Calculated properties

Q: What does r2SCAN give for monoclinic ReTaTh2N6 [P21/c]?
A: The volume is 12.6 A^3/atom.

Q: What does r2SCAN give for perovskite sodium trifluorozincate?
A: The theoretical E_g is 4.64 eV.

Task: estimate the r2SCAN result for AgFe3Se5 [C2221].
Answer: density 5.09 g/cm³ and crystal binding energy relative to isolated atoms 3.59 eV atom⁻¹

Q: What does r2SCAN+rVV10 give for monoclinic tin hexaselenohypodiphosphate [P21/c]?
A: The volume is 25.8 A^3/atom.
In the lab, Sn2P2Se6 (P21/c) shows a volume of 25.23 Å³/atom (diffraction).